DFT results

| crystal | symmetry | functional | result | experiment |
|---|---|---|---|---|
| orthorhombic strontium hafnate | No. 62 | HSE | calculated min. direct gap 5.85 eV; calculated band gap with SOC 5.75 eV | SrHfO3 (Pnma): band gap = 6.1 eV (film, spectroscopic ellipsometry) |
| BiMgZnInO₆ | No. 146 | HSE | calculated min. direct gap 2.30 eV; calculated band gap with SOC 2.18 eV | - |
| TlSrInO4 | P21/m | HSE | calculated min. direct gap 2.13 eV | - |
| Na₃CuTa₄O₁₂ | No. 6 | HSE | calculated min. direct gap 2.38 eV; calculated band gap with SOC 2.22 eV | - |
| NaBeAs | No. 194 | r²SCAN | calculated min. direct gap 1.97 eV | - |
| tetragonal SiS2 | I-42d | HSE | calculated min. direct gap 4.32 eV | - |
| Be₅Zn₇AsP₇ | No. 115 | r²SCAN | calculated min. direct gap 1.04 eV | - |
| Ba₂TiO₄ (barium orthotitanate) | No. 139 | HSE | calculated min. direct gap 3.47 eV | - |
| quartz (silica) | No. 154 | HSE | calculated min. direct gap 8.08 eV | SiO2 (P42/mnm): optical gap = 8.75 eV (single crystal, 290 K, optical absorption threshold) |
| Hf(CN₂)₂ (hafnium carbodiimide) | No. 60 | r²SCAN | calculated min. direct gap 3.07 eV | - |
| Cs3NaGe9 | P4 | HSE | calculated min. direct gap 1.53 eV | - |
| SrCdAsF | P4/nmm | HSE | calculated min. direct gap 1.71 eV; calculated band gap with SOC 1.61 eV | - |
| SrThN₂ | No. 166 | HSE | calculated min. direct gap 1.90 eV | - |
| MgVO2 | Fd-3m | HSE | calculated min. direct gap 3.12 eV | - |
| CsRbK₂Ge₉ | No. 107 | r²SCANh | calculated min. direct gap 1.97 eV; mass density 3.69 g/cm3; energy above the convex hull of competing phases 43 meV atom⁻¹ | - |
| MgIn₂GeN₄ | No. 121 | HSE | calculated min. direct gap 1.95 eV; calculated band gap with SOC 1.94 eV | - |
| Zn3SiO4(O2) | C2221 | r²SCAN | calculated min. direct gap 2.23 eV | - |
| Sr₂PbTiO₆ | No. 14 | r²SCAN | calculated min. direct gap 2.43 eV | - |
| ordered In₀.₅Ga₁.₅O₃ | No. 2 | HSE | calculated min. direct gap 3.78 eV; calculated band gap with SOC 3.76 eV | In0.5Ga1.5O3 (alloy, monoclinic beta-Ga2O3 type (dominant), C2/m): band gap = 4.55 eV (film) |
| Zn₄In₂O₇ | No. 194 | HSE | calculated min. direct gap 2.27 eV | - |
| TeO3 | R-3c | HSE | calculated min. direct gap 3.05 eV; calculated band gap with SOC 3.03 eV | band gap = 3.25 eV (VF3-type rhombohedral (phase I, beta-TeO3), powder) |
| Tl₃Ga₅O₁₂ | No. 7 | HSE | calculated min. direct gap 2.06 eV; calculated band gap with SOC 2.02 eV | - |
| Tl₇CaCd₁₂Te₈F₁₇ | No. 44 | HSE | calculated min. direct gap 1.55 eV; calculated band gap with SOC 1.20 eV | - |
| w-BN | P63mc | HSE | calculated min. direct gap 9.96 eV | BN (hexagonal layered, P63/mmc): smallest direct gap = 6.36 eV (film, 300 K, photocurrent excitation spectroscopy) |
| tetragonal germanium dioxide | - | HSE | calculated min. direct gap 3.74 eV; calculated band gap with SOC 3.74 eV | band gap = 4.68 eV (rutile, 10 K, optical absorption), band gap = 4.68 eV (rutile) |
| CsK₂YNb₂O₈ | No. 156 | r²SCAN | calculated min. direct gap 4.95 eV | - |
| ScHTe | No. 194 | HSE | calculated min. direct gap 1.53 eV; calculated band gap with SOC 1.25 eV | - |
| ordered CuGa₀.₅Al₀.₅O₂ | No. 10 | r²SCAN | calculated min. direct gap 1.81 eV | - |
| X2-Y2SiO5 | C2/c | HSE | calculated min. direct gap 6.51 eV | optical gap = 6.69 eV (8 K) |
| Mg₂Zn₂InNS₄ | No. 29 | r²SCAN | calculated min. direct gap 0.97 eV | - |
| tetragonal spinel MgTi₂O₄ | - | HSE | calculated min. direct gap 1.89 eV | - |
| NH₄NaLi₂Lu₃Be₂F₁₇ | No. 146 | HSE | calculated min. direct gap 8.89 eV | - |